AgCuSn intermetallic (space group I4/mmm) by PET-OMAD-S (machine-learned potential) → cell volume per atom 17 Å³ per atom
B20-type manganese monogermanide by DFT (LDA) → mean density of states in a window of roughly ±0.2 eV centred on EF 0.999 states/eV per atom, electron spin polarization in an energy window around EF -16.54 %, maximum atom-resolved spin moment 1.116 μ_B [experiment: ordered moment 1.83 μB (B20 cubic, for Mn, 10 K, neutron powder diffraction)]
BiSb₃Te₆ (space group Pm) by PBE+D3(BJ) → cell volume per atom 32 Å³ per atom
α-tungsten monoboride (space group I4₁/amd) by PET-OMAD-S (machine-learned potential) → heat of formation -0.4 eV per atom [experiment: formation enthalpy -66.1 kJ/mol, or -0.343 eV/atom (tetragonal, 298 K)]
InAl₂P₃ (indium aluminum phosphide) (space group P3m1), point defect Sn_Al (site 1 of 2), 1 of 8 replaced by DFT-PBE → calculated max. energy gap near EF 0.799 eV, calculated E_gap (HOMO-LUMO) 0.000 eV
Fe₃CoB₂ (iron cobalt boride) (space group Fmm2) by DFT-r2SCAN → mean density of states in a window of roughly ±0.2 eV centred on EF 0.532 states/eV per atom, electron spin polarization in an energy window around EF -57.96 %, maximum atom-resolved spin moment 2.497 μ_B
zinc-blende BeS (space group F-43m), (110) surface, 20.7 Å film by WC → electron affinity 2.3 eV
spinel MgIn2O4 (space group Fd-3m) by DFT-PBE → one-third of the trace of the high-frequency dielectric tensor 4.007, directionally averaged long-wavelength refractive index 2.002, ne − no 0.000